{"formula": "Sr8TiRuO12", "sg": "R-3", "xc": "r2SCAN", "harmonic mean of the directional hole effective masses [m0]": 6.370, "highest spin moment of any atom [μB]": 1.495}
{"formula": "Mg2MoO5", "sg": "Cmcm", "case": "at 10 GPa", "xc": "r2SCAN", "harmonic mean of the directional hole effective masses [m0]": 1.586}
{"formula": "Bi2O2Se", "sg": "I4/mmm", "experiment": "hole mass = 0.3 m_e (single crystal, transverse, ARPES)", "xc": "PBEsol", "harmonic mean of the directional hole effective masses [m0]": 0.467}
{"formula": "Ba2NbIrO6", "sg": "Fm-3m, cubic", "xc": "HLE17", "remark": "doubtful", "harmonic mean of the directional hole effective masses [m0]": 2.113}
{"formula": "Li3SbS3", "sg": "R-3, rhombohedral", "case": "+1% isotropic strain within the (0001) plane", "xc": "PBEsol", "harmonic mean of the directional hole effective masses [m0]": 1.052, "total energy per atom referenced to zero strain [meV per atom]": 0.626, "avg. in-plane stress (+ = tension) [GPa]": 0.606}
{"formula": "MgGeIn2O5", "sg": "P3m1", "xc": "HSE06", "remark": "doubtful", "harmonic mean of the directional hole effective masses [m0]": 1.858}
{"formula": "alpha-B", "sg": "R-3m", "case": "+1.6% biaxial strain in the (11-20) plane", "experiment": "unstrained B (β-rhombohedral, R-3m): hole mass = 1.8 m_e", "xc": "LMBJ", "harmonic mean of the directional hole effective masses [m0]": 0.306}
{"formula": "La2BiAlO6", "sg": "I4/m, tetragonal", "xc": "PBEsol", "harmonic mean of the directional hole effective masses [m0]": 2.785, "median ħω of optical transitions [eV]": 6.737}
{"formula": "BiZnPTe", "sg": "R-3m", "xc": "vdW-DF-C09", "harmonic mean of the directional hole effective masses [m0]": 0.310}
{"formula": "KNaSr2Cl6", "sg": "R3, rhombohedral", "xc": "HSE06", "remark": "doubtful", "harmonic mean of the directional hole effective masses [m0]": 2.263}
{"formula": "HgMoO4", "sg": "I41/a", "xc": "r²SCAN+rVV10", "remark": "doubtful", "harmonic mean of the directional hole effective masses [m0]": 2.145}
{"formula": "C16H8F4I2N2O2", "sg": "P-1, triclinic", "xc": "r²SCAN+D4", "harmonic mean of the directional hole effective masses [m0]": 1.648}
{"formula": "Sr3In2O6", "sg": "I4/mmm, tetragonal", "xc": "r2SCAN", "harmonic mean of the directional hole effective masses [m0]": 0.875}
{"formula": "ferroelectric LiTaO3", "sg": "R3c", "case": "+2.25% shear strain between [0001] and [11-20]", "xc": "PBEsol", "remark": "doubtful", "harmonic mean of the directional hole effective masses [m0]": 2.032}
{"formula": "Cd3HgSe4", "sg": "Pmm2, orthorhombic", "xc": "mBEEF", "harmonic mean of the directional hole effective masses [m0]": 0.216}
{"formula": "YBrClI", "sg": "P-1, triclinic", "xc": "rVV10", "harmonic mean of the directional hole effective masses [m0]": 3.667}
{"formula": "Sr2GaSe4", "sg": "P2_1/c, monoclinic", "xc": "r2SCAN", "harmonic mean of the directional hole effective masses [m0]": 1.728, "G_H [GPa]": 17.48, "aggregate Young's modulus Y (VRH) [GPa]": 45.01, "Poisson's ratio from the Hill-averaged bulk and shear moduli": 0.287, "speed of sound (longitudinal, polycrystalline) [km s⁻¹]": 3.506}
{"formula": "C2N2S", "sg": "Cmce", "xc": "r²SCAN+D4", "harmonic mean of the directional hole effective masses [m0]": 2.011}
{"formula": "Be3ZnTe3S", "sg": "Imm2, orthorhombic", "case": "Cm configuration, 42% heteroatomic pairs", "xc": "r2SCAN", "harmonic mean of the directional hole effective masses [m0]": 0.317, "E − E(R3m ordering) [meV per atom]": 5.389}
{"formula": "C6H5BrN2", "sg": "P-1, triclinic", "case": "at 4 GPa", "xc": "HSE06+D3", "remark": "doubtful", "harmonic mean of the directional hole effective masses [m0]": 5.172}
{"formula": "As2S2Se", "sg": "R3m, rhombohedral", "case": "-0.5% isotropic strain within the (0001) plane", "xc": "HLE17", "remark": "doubtful", "harmonic mean of the directional hole effective masses [m0]": 0.599}
{"formula": "NaAgTa2N4", "sg": "P1, triclinic", "xc": "r2SCAN", "harmonic mean of the directional hole effective masses [m0]": 1.358, "E − E(I-4 ordering) [meV per atom]": 0.931}
{"formula": "palmierite-type Sr3V2O8", "case": "+3% isotropic strain within the (0001) plane", "xc": "HSE06", "remark": "doubtful", "harmonic mean of the directional hole effective masses [m0]": 2.425}
{"formula": "Li3NbS3Se", "sg": "R3m", "xc": "mTASK", "remark": "doubtful", "harmonic mean of the directional hole effective masses [m0]": 2.546}